formula & space group & system & experiment & method & remark & formation energy from the elements [eV atom⁻¹] \\
\hline
Ba2MgSe2F2 & P-4m2 & - & - & r²SCAN & - & -2.9 \\
HgSnSeTe & R3m & - & - & vdW-DF3-opt2 & doubtful: it includes the strain energy of another functional's geometry & -0.2 \\
titanium platinum boride (Ti2Pt6B) & Fm-3m & - & - & r²SCAN & - & -0.6 \\
zirconium titanium silicide (Zr3Ti2Si3) & Cmcm & - & - & r²SCAN & - & -0.8 \\
Y-Ag-Al compound YAgAl & Imm2 & - & - & HSE06 & - & -0.5 \\
SrAu4Bi4 & I4/m & - & - & optB88-vdW & doubtful: it includes the strain energy of another functional's geometry & -0.2 \\
copper tantalum vanadium oxide (CuTaVO6) & P-1 & P-1 order with 33% unlike pairs & - & PBEsol & not the ground state & -2.1 \\
C10Br8 & P21/c & - & - & r2SCAN+D3(BJ) & - & 0.1 \\
Fe-Mn compound FeMn & Pmma & - & - & r²SCAN & doubtful & 0.5 \\
strontium calcium oxide (SrCaO4) & C2/m & - & - & r²SCAN & - & -2.1 \\
tin phosphide (Sn3P4) & P-43m & - & - & r²SCAN & - & 0.0 \\
cubic Laves phase NpRu2 & - & - & - & r²SCAN & doubtful & -0.2 \\
zinc tin mercury sulfide (Zn3SnHg2S6) & P1 & - & - & PBEsol & - & -0.5 \\
Zr2HfS4Se2 & Cm & - & - & rev-vdW-DF2 & - & -1.6 \\
BaSrLa2N2O2 & R3m & R3m order with 30% unlike pairs & - & HSE06 & - & -2.0 \\
hafnium titanium phosphide (HfTiP) & P-62m & - & - & TPSS & doubtful: it includes the strain energy of another functional's geometry & -1.2 \\
Mg-Ru-Pd-Sn compound Mg3RuPd2Sn3 & P-62m & - & - & PET-OMAD-S (machine-learned potential) & - & -0.5 \\
kesterite copper zinc tin selenide & - & - & formation enthalpy = -392 kJ/mol (calorimetry of direct synthesis from the elements) & r²SCAN & - & -0.5 \\
MgSnSi2O6 & R-3 & R3 order with 75% unlike pairs & - & r2SCAN+rVV10 & - & -2.6 \\
tin platinum sulfide (SnPtS4) & P-4m2 & - & - & mBEEF & doubtful: it includes the strain energy of another functional's geometry & -0.4 \\
Rb2KHoF6 & I4/m & - & - & PBEsol & - & -3.3 \\
LaAu2ZnSn & P4/nmm & - & - & MACE-MPA-0 (machine-learned potential) & doubtful: it relaxed to a cell whose proportions differ from the given one's by over 8% & -0.6 \\
Rh-Pt compound Rh4Pt3 & Imm2 & - & - & PBEsol & - & 0.0 \\
Ti-Au-Al-Tl compound Ti2Au2AlTl & P-4m2 & - & - & r2SCAN+rVV10 & - & -0.3 \\
Mg8S3Se4Te & P4/mmm & - & - & HSE06 & doubtful: it includes the strain energy of another functional's geometry & -1.4 \\
Mn-Pt compound Mn2Pt3 & I4/mmm & - & - & optB88-vdW & not the ground state; doubtful: it includes the strain energy of another functional's geometry & -0.3 \\
α-IrSn4 & - & - & - & PBEsol & - & -0.2 \\
cobalt aluminum silicide (Co2AlSi2) & P-3m1 & - & - & LDA & - & -0.7 \\
Sb2SeTe2 & R3m & - & - & BEEF-vdW & doubtful: it includes the strain energy of another functional's geometry & -0.2 \\
Sn-Pd-In compound SnPd4In & Cmmm & - & - & RPA@r2SCAN & - & -0.5 \\
LiO2Cl & P42/ncm & - & - & PBEsol+D3 & doubtful: it relaxed to a cell whose proportions differ from the given one's by over 8% & -0.9 \\
Ti-Ir-Co compound Ti6IrCo & I4/mmm & - & - & BEEF-vdW & doubtful: it includes the strain energy of another functional's geometry & -0.3 \\